DFT results

At the HISS level, the P$_{\mathrm{S}}$ defect (5-fold site) in RhCo$_8$S$_8$ (space group I4/mmm) (1 out of 16) shows a N(E) within ~0.4 eV of E$_F$ of 0.124 states/eV per atom.
According to HSE06, the Ti$_4$Nb$_4$Zn(100) surface (space group I4/mmm) (18.7 Å thick layer) has a WF of 3.5 eV.
At the PET-OMAD-S (machine-learned potential) level, Ta$_5$Nb$_3$N$_{12}$ (space group Pm) shows a ΔE$_f$ of -1.2 eV/atom.
At the r2SCAN level, TlCdSbCl$_6$ (space group P312) shows a calculated smallest direct gap of 3.439 eV.
According to r2SCAN, the V$_{\mathrm{Nb}}^{0}$ defect in NbMo$_3$ (space group P4/mmm) (supercell size: 32 atoms) has a N(E) within ~0.4 eV of E$_F$ of 0.655 states/eV per atom.
According to LDA, the Y$_2$CuAs$_2$(11$\bar{2}$0) surface (space group P6$_3$/mmc) (6.1 Å thick layer) has a WF of 3.8 eV.
According to PBEsol, the HgZnSe$_2$(110) surface (space group I$\bar{4}$2d) (10.4 Å thick layer) has a γ$_{surf}$ of 0.3 J/m^2.
According to r2SCAN, Cd$_3$SSe$_2$ (space group Cc) has a calculated smallest direct gap of 1.176 eV.
According to HSE06, the V$_{\mathrm{Mo}}^{0}$ defect (site 1 of 3) in Mo$_3$MnGa$_2$C$_2$ (space group P3m1) (supercell size: 32 atoms) has a N(E) within ~0.4 eV of E$_F$ of 0.301 states/eV per atom, a spin polarization P close to the Fermi level of 5.87 %, a total magnetization of the cell of 9.973 Bohr magnetons and a maximum local spin moment of 3.102 Bohr magnetons.
According to rev-vdW-DF2, the V$_{\mathrm{Pt}}^{0}$ defect (site 3 of 4) in Pt$_2$GeSi (space group Pmc2$_1$) (supercell size: 32 atoms) has a N(E) within ~0.4 eV of E$_F$ of 0.275 states/eV per atom.
According to HSE06, the (010) surface of InGaS2 (space group P21/m) (11.0 Å film) has a γ$_{surf}$ of 0.2 J/m^2.
At the PBEsol+D3(BJ) level, the In$_2$PAs(11$\bar{2}$0) surface (space group P$\bar{6}$m2) (5.8 Å thick layer) shows a WF of 5.1 eV.
According to HSE06+D3, an isolated sheet of Sr$_2$SeBr$_2$ (space group R$\bar{3}$m) (2L) has a cleavage energy of 0.1 J/m^2.
According to PBEsol, MnP-type IrSi (space group Pnma) has an average volume per atom of 14 Å3/atom. Experiment gives it a volume of 13.99 Å³/atom (diffraction).
At the PBEsol level, the V$_{\mathrm{Cu}}^{0}$ defect (site 1 of 2) in AuCu$_6$Ga (space group P$\bar{6}$m2) (supercell size: 24 atoms) shows a N(E) within ~0.4 eV of E$_F$ of 0.294 states/eV per atom.
At the PBEsol level, Ni substituting for Co in CoPO4 (space group Pnma) (25% Ni) (remark: not the ground state; doubtful: the moment doesn't fit the electron count, so bands are partly filled on this k-mesh) shows a calculated HOMO-LUMO energy gap ΔE$_{HL}$ of 0.000 eV.
According to LDA, the RhAuSn$_2$(11$\bar{2}$0) surface (space group P$\bar{3}$m1) (10.4 Å thick layer) has a WF of 4.8 eV.
At the r2SCAN level, Ru substituting for Nb in fergusonite YNbO4 (space group C2/c) (1 in 4) shows a substitution energy of 7.8 eV.
According to r2SCAN, the V$_{\mathrm{O}}^{0}$ defect (site 2 of 3) in HfTi$_3$O$_8$ (space group Immm) (supercell size: 36 atoms) has a mean outward relaxation of the nearest neighbours around the defect of 0.328 angstrom and a largest host-atom relaxation distance of 0.390 angstrom.
According to HSE06, the Pb$_{\mathrm{Al}}$ defect (site 2 of 2) in LiAgAl$_2$Se$_4$ (space group I$\bar{4}$) (1 out of 8) (remark: doubtful: a missing or small moment may come from starting with too little spin, or none) has a calculated widest band gap in the vicinity of the Fermi level of 1.719 eV and a calculated HOMO-LUMO energy gap ΔE$_{HL}$ of 0.000 eV.
According to rVV10, Zr substituting for Nb in 1T-NbTe2 (space group P-3m1) (1 in 9) has a N(E) within ~0.4 eV of E$_F$ of 0.645 states/eV per atom.
According to r2SCAN, the V$_{\mathrm{Ba}}^{0}$ defect in Ba$_2$Au$_4$Ga$_3$Sn (space group P$\bar{4}$m2) (supercell size: 30 atoms) has a mean outward relaxation of the nearest neighbours around the defect of -0.053 angstrom and a largest host-atom relaxation distance of 0.148 angstrom.
According to PBEsol, In$_2$AlGa$_2$P$_4$As (space group Cm) has a ΔE$_f$ of -0.3 eV/atom.
According to HSE03, the In$_3$Te(110) surface (space group P4/mmm) (5.6 Å thick layer) (remark: doubtful: it includes the strain energy of another functional's geometry) has a γ$_{surf}$ of 0.3 J/m^2.